Simulation summary

crystal; symmetry; case; method; remark; total magnetic moment per atom [Bohr magnetons per atom]; experiment
K2MoOCl5; I4mm, tetragonal; uniaxial strain ε = -2% along [100]; WC; -; 0.11; -
Fe13Sn3; Pm-3m, cubic; -; AM05; -; 1.80; -
CrPd2; Fmmm; -; rSCAN; -; 0.00; -
UGa; P-6m2, hexagonal; -; PBEsol; doubtful; 0.20; -
CsKMnCl4Br2; I-4m2, tetragonal; -; TASK; -; 0.33; -
V2Sn3S3Se7; P3m1, trigonal; cell parameters taken from V2Pt3S3Se7; r²SCAN+D3(BJ); -; 0.16; -
W3VS8; P-6m2, hexagonal; -; rSCAN; -; 0.08; -
PtPd3Fe4; I4/mmm, tetragonal; -; r2SCAN; -; 1.72; -
ScMnRh2; P4/mmm, tetragonal; -; r²SCAN+SOC; -; 1.11; -
RuAg2Cu3; P3m1, trigonal; -; r2SCAN; -; 0.18; -
Cr4AgHgSe8; F-43m, cubic; tetrahedral magnetic structure; PBEsol; -; 0.00; -
Ba2MnTeO6; Fm-3m, cubic; -; PBEsol; -; 0.50; -
CsCoCl3; P63/mmc; -; TPSS; -; 0.60; -
Co2Ag; I4/mcm, tetragonal; -; HSE06; -; 1.38; -
VHf2SeS5; Cm; at 1 GPa; rVV10+SOC; -; 0.11; -
CoCuAuNi2; P4mm, tetragonal; -; HISS; -; 0.75; -
MnAu2Ag6; P-1, triclinic; uniaxial strain ε = +2% along [100]; HISS; -; 0.52; -
Ba2RuFeO6; Fm-3m, cubic; uniaxial strain ε = -0.75% along [111]; v2-sregTM; -; 0.77; -
EuSe2; P4/nmm; -; HSEsol; -; 2.07; EuSe2 (tetragonal, I4/mcm): saturation moment per atom 2.333 μB (single crystal, in a saturating field, 2 K, isothermal magnetisation)
UAl3; Pm-3m, cubic; -; HSE06; not the ground state; 0.70; -
KLa2MnO5; Immm, orthorhombic; parallel spin alignment; r2SCAN; -; 0.44; -
VFeCoGa; F-43m, cubic; uniaxial strain ε = -1.6% along [001]; PBEsol; -; 0.24; -
Ca2CoNi3; C2/m, monoclinic; cell parameters taken from Ca2CoPt3; LDA; -; 0.00; -
LaIrCoO6; P312; at 2 GPa; r2SCAN; -; 0.33; -